ZrCaP2 in R-3m, no. 166 was studied in DFT (LDA), where its D(E) averaged from about 0.2 eV below to about 0.2 eV above EF equals 0.164 states/eV per atom and its ⟨vF⟩ equals 6.202 10⁵ m/s. Within SevenNet-0 (machine-learned potential), TiBi2ZnO6 in P4mm, no. 99 is found to have a formation energy of -1.82 eV per atom. Ge2GaSb3Te4Se4 in Cm, no. 8 was studied in DFT-PBE, where its D(E) averaged from about 0.4 eV below to about 0.4 eV above EF equals 0.323 states/eV per atom. LaPd2Ge2 in I4/mmm (+2% uniaxial strain along [100]) was studied in DFT-PBEsol, where its V/N equals 19.1 A^3/atom. Within PET-MAD-S 1.6 (machine-learned potential), TaNb2TiC4 in P2/m, no. 10 (ε_[010] = +2.4%, uniaxial) is found to have a lowest optical phonon frequency at Γ (imaginary shown as negative) of 99.27 cm^-1. Cr2MnS4 in C2/m, no. 12 was studied in PW91+U, where its total magnetic moment per atom equals 0.14 Bohr magnetons per atom. Measurements on Cr2MnS4 (Fd-3m) find a net moment of 0.176 μB/atom (roughly, in a non-collinear structure of the Yafet–Kittel type, at 1.8 K, by SQUID magnetometry, on a single crystal). Within GW (G₀W₀@PBE), CsI in Fm-3m, no. 225 is found to have a theoretical E_gap of 5.98 eV. When CsI (B2 (CsCl type), Pm-3m) is measured, the band gap is 6.4 eV (at zero pressure). ScFeNd2O6 in P4/mmm, no. 123 (keeping the La2FeScO6 lattice) was studied in DFT-PBEsol, where its D(E) averaged from about 0.2 eV below to about 0.2 eV above EF equals 1.690 states/eV per atom and its spin polarization around the Fermi energy equals 57.47 %. Within DFT (LDA), W2NbTaS8 in P-6m2, no. 187 is found to have a D(E) averaged from about 0.4 eV below to about 0.4 eV above EF of 0.337 states/eV per atom. ordered Sn0.75Ge0.25Te in R3m, no. 160 (biaxial ε∥ = -1.2%, (10-10) plane) was studied in GW (G₀W₀@PBE) (remark: doubtful: the gap is so narrow that the bands may be crossed or inverted), where its theoretical lowest direct bandgap equals 0.057 eV. Within GFN1-xTB (tight binding), In2GaAl2P5 in Cm (+2.25% biaxial strain in the (100) plane) is found to have a strain energy per atom of 8.976 meV atom⁻¹ and a mean in-plane normal stress in the tension-positive convention of 2.682 GPa. Ge in Ia-3 was studied in DFT (LDA), where its V/N equals 20.7 A^3/atom. Experiment gives Ge (Fd-3m) a volume of 22.64 Å³/atom (298 K, diffraction). ordered Sn0.75Si0.25O2 in Pmm2, no. 25 was studied in optB86b-vdW, where its hole effective mass mh* harmonically averaged over directions equals 1.663 mₑ. Mg2LaNbO6 in Fm-3m was studied in DFT (r2SCAN) (remark: doubtful: it includes the strain energy of another functional's geometry), where its formation energy equals -2.22 eV per atom. Within MACE-MPA-0 (machine-learned potential), Zr2HfGeSe8 in Pmm2, no. 25 is found to have a V/N of 30.3 A^3/atom. Within DFT-PBE, GaLiAsCl in I2_12_12_1, no. 24 (biaxial ε∥ = -2%, (010) plane) is found to have a strain energy per atom of 2.845 meV atom⁻¹ and a mean in-plane normal stress in the tension-positive convention of -0.862 GPa. Mn8Li3O16 in P-4m2, no. 115 was studied in PBE+U, where its lattice constant a equals 5.993 angstrom and its c lattice constant equals 8.165 angstrom. Within HSE06@PBE, BiSbSeTe2 in R3m, no. 160 (P = 6 GPa) (remark: doubtful: the gap is so narrow that the bands may be crossed or inverted) is found to have a theoretical lowest direct bandgap of 0.063 eV. Within DFT (r2SCAN), Al2Ga2SiO8 in Cm, no. 8 (biaxial ε∥ = -0.75%, (001) plane) is found to have a CBM effective mass of 0.39 mₑ. Nb2Ta2CN3 in Cm, no. 8 was studied in DFT-PBEsol, where its lattice constant a equals 13.11 angstrom, its cell length b equals 3.183 angstrom, its c lattice constant equals 5.494 angstrom, its density equals 9.588 g/cc, its average distance from each atom to its closest neighbor equals 2.000 angstrom and its lattice parameter β (conventional cell) equals 114.6 deg. Within DFT (LDA), Al2CS in R3m, no. 160 is found to have a V/N of 15.0 A^3/atom. Within SevenNet-l3i5 (machine-learned potential), PbSi7C8 in P3m1, no. 156 is found to have a C44 of 88.75 GPa, a ν (Hill average) of 0.272, a longitudinal acoustic velocity (polycrystalline average) of 8.623 km/s, a speed of sound (shear waves, polycrystal) of 4.828 km/s and a Debye characteristic temperature from elastic data of 711.9 K. Within DFT-PBE, TaHf5N6 in Amm2, no. 38 (biaxial ε∥ = -0.8%, (001) plane) is found to have a theoretical E_gap of 0.00 eV. Within SevenNet-l3i5+D3(BJ) (machine-learned potential), PtHfS4 in P2/m, no. 10 is found to have a bulk modulus of 55 GPa. NiPtCo2Fe4 in Amm2, no. 38 was studied in DFT-PBEsol, where its lattice constant a equals 2.706 angstrom, its cell length b equals 5.635 angstrom, its c lattice constant equals 12.12 angstrom, its density equals 10.69 g/cc, its average distance from each atom to its closest neighbor equals 2.422 angstrom and its minimum first-shell coordination distance d_min of Co equals 2.390 angstrom. Al2Mo2CN3 in P3m1, no. 156 was studied in DFT-PBE, where its formation energy equals -0.27 eV per atom. Within DFT-PBEsol, In3GaN4 in P3m1 (remark: without LO-TO splitting) is found to have a highest Γ-point phonon frequency of 647 cm^-1. Within DFT-PBEsol, Cu in Fm-3m, no. 225 is found to have a density of 9.290 g/cc, an average distance from each atom to its closest neighbor of 2.523 angstrom, a lattice constant a of 3.568 angstrom and an average of the 12 shortest interatomic distances from the Cu site of 2.523 angstrom. Experiment gives it a density of 8.9 g/cm³ (fcc) and a = 3.615 Å (fcc, precise measurement). Within DFT-PBE, AgCuCl2 in P3m1 (+2.4% biaxial strain in the (0001) plane) is found to have a hole effective mass mh* harmonically averaged over directions of 0.834 mₑ, a strain energy per atom of 2.538 meV atom⁻¹ and a mean in-plane normal stress in the tension-positive convention of 0.868 GPa. Within rVV10, Rb2CaH4 in I4/mmm is found to have a theoretical lowest direct bandgap of 3.219 eV. Within MACE-MPA-0 (machine-learned potential), ScLaO3 in C2/m, no. 12 (remark: without LO-TO splitting) is found to have a highest Γ-point phonon frequency of 566 cm^-1. Within WC, ordered Sn0.2Si0.8 in Cm, no. 8 is found to have a theoretical lowest direct bandgap of 0.434 eV.